Calculated properties

When GaAl2BP4 (R3m) (ε_biax = +1.2% in the (0001) plane) is calculated with r2SCAN, the E(ε) − E(0) is 3.379 meV atom⁻¹ and the average of the two in-plane principal stresses (tension taken as positive) is 2.420 GPa. When AgSn2 (Fm-3m) (-1.6% biaxial strain in the (111) plane) is calculated with WC, the density of states N(E) averaged over approximately E_F ± 0.2 eV is 0.457 states/eV per atom. We ran N12 on Nb2WAlC2 (P63mc) and found that its density of states N(E) averaged over approximately E_F ± 0.4 eV is 0.394 states/eV per atom. We ran SevenNet-0 (machine-learned potential) on TiTaAl2 (Cmmm) and found that its lowest optical-branch frequency at the BZ center (negative for an imaginary mode) is 82.32 cm⁻¹. We ran AM05 on CsCl-type CoSi (Pm-3m) and found that its density of states N(E) averaged over approximately E_F ± 0.2 eV is 0.959 states/eV per atom, its average v_F is 2.561 10⁵ m/s, its degree of spin polarisation around E_F is -44.76 % and its maximum local spin moment is 0.374 μ_B. We ran PBEsol on NaAg3ZrSe4 (P-43m) (+2% biaxial strain in the (111) plane, other dimensions held) and found that its lowest optical-branch frequency at the BZ center (negative for an imaginary mode) is 41.95 cm⁻¹, its ⟨ε_∞⟩ is 5.820 and its direction-averaged n(0) is 2.413. When Zn3Ga2Se6 (R3) is calculated with r2SCAN, the mean atomic volume is 24.0 Å³/atom. When ZnO (F-43m) is calculated with optB86b-vdW, the mean atomic volume is 12.1 Å³/atom. When ZnO (P63mc) is measured, the volume is 11.90 Å³/atom (293 K, diffraction). When Zr5Sn3O16 (P1) is calculated with PBEsol, the Hill-averaged shear modulus G_H is 95.95 GPa, the polycrystalline Young's modulus (Hill) is 250.2 GPa, the highest Gamma-point phonon wavenumber of the calculated cell is 747.7 cm⁻¹, the alloy formation enthalpy from the Pbca parent compounds ZrO2 and SnO2 is 14.38 meV atom⁻¹, the Poisson's ratio ν_H in the Hill approximation is 0.304 and the aggregate compressional wave velocity V_P is 7.157 km s⁻¹. We ran r2SCAN on W6PtGa (Pm-3) and found that its E_f is 0.01 eV atom⁻¹. We ran r2SCAN on BaCaCdO3 (Cmcm) and found that its calculated density is 5.310 g/cm^3, its unit-cell edge length a is 3.748 angstrom, its cell length c is 8.919 angstrom and its avg. 1NN shell distance (O site) is 2.355 angstrom. We ran r2SCAN on TiWN2 (Pmmn) and found that its density of states N(E) averaged over approximately E_F ± 0.2 eV is 0.156 states/eV per atom. We ran PBEsol on CaPbF6 (R-3) and found that its E_f is -2.57 eV atom⁻¹. When Hf2In2N (R-3m) (lattice fixed to that of Ti2In2N) is calculated with PET-MAD-S 1.6 (machine-learned potential) (remark: without LO-TO splitting), the ω_max(Γ) is 604 cm⁻¹. We ran PBEsol on La2Pd2PBiO2 (P4mm) (at 2.5 GPa) and found that its density of states N(E) averaged over approximately E_F ± 0.2 eV is 0.462 states/eV per atom. When LiTaTe2 (P63/mmc) is calculated with PET-OMat-S (machine-learned potential), the Hill-averaged shear modulus G_H is 36.20 GPa, the polycrystalline Young's modulus (Hill) is 87.37 GPa, the C11 is 102.4 GPa, the C12 is 27.57 GPa, the C13 is 29.28 GPa and the C33 is 74.18 GPa. When AgHS (Aem2) ((100)-plane biaxial strain: +1.5%, cell clamped out of plane) is calculated with PET-OMat-S+D3(BJ) (machine-learned potential), the lowest optical-branch frequency at the BZ center (negative for an imaginary mode) is 42.76 cm⁻¹. When CsInO2 (R-3m) is calculated with LDA (remark: doubtful: it includes the strain energy of another functional's geometry), the E_f is -1.74 eV atom⁻¹. When LaRhBiO6 (P312) is calculated with optB88-vdW (remark: doubtful: it includes the strain energy of another functional's geometry), the E_f is -1.83 eV atom⁻¹. We ran r2SCAN+D3(BJ) on TiTeSe4 (C2/m) (on the lattice of ZrTeSe4) (remark: without LO-TO splitting) and found that its ω_max(Γ) is 245 cm⁻¹. When Ni2HfGe2 (I4/mmm) is calculated with optB88-vdW, the E_f is -0.38 eV atom⁻¹. We ran PBEsol on Cd3Mn3S2Se4 (P-3m1) (remark: not the ground state; without LO-TO splitting) and found that its ω_max(Γ) is 253 cm⁻¹. When HgZn4SSe4 (R3m) (ε_biax = -1% in the (10-10) plane) is calculated with MACE-MPA-0 (machine-learned potential), the mean atomic volume is 24.0 Å³/atom. When GeSi3C3Sn (Cm) (+1% biaxial strain in the (010) plane) is calculated with HSE12s, the calculated bandgap is 0.60 eV.